Simulation summary

DFT (PBEsol) run on monoclinic Mg₆SeSTe₄ [C2/m] finished: bulk modulus B = 55 GPa
DFT (LDA) run on Pb2TeS [P4/mmm], (110) surface, 6.3 Å film finished: E_vac − E_VBM = 4.55 eV
PET-OMAD-S (machine-learned potential) run on Ge₄Te₃Se, isolated sheet finished: formation energy per atom = -0.03 eV atom⁻¹
DFT (PBEsol) run on marcasite-type NiSb₂(010), 6.3-Å-thick slab finished: calculated energy band gap = 0.00 eV
MS2 run on Sb2Se2Te, neutral Sb vacancy in a sheet, 35-atom cell, from the pure elements (remark: doubtful: it includes the strain energy of another functional's geometry) finished: energy of formation = 1.48 eV
EAM (force field) run on monoclinic CuAl₂ [P2/m] finished: mean atomic volume = 15.2 Å³ per atom; vs lab value: CuAl2 (I4/mcm): volume = 14.96 Å³/atom (diffraction)
SevenNet-l3i5 (machine-learned potential) run on Ta2TiC3 [I4/mmm], Nb substituting for Ti, 1 in 5 finished: substitutional energy = 0.90 eV
DFT (LDA) run on rhombohedral Al₂O₃(11-20) [R3m], 6.0-Å-thick slab (remark: doubtful: it includes the strain energy of another functional's geometry) finished: E_surf = 1.50 J/m^2; vs lab value: Al2O3 (phase not stated): mean surface energy = 0.9 J/m²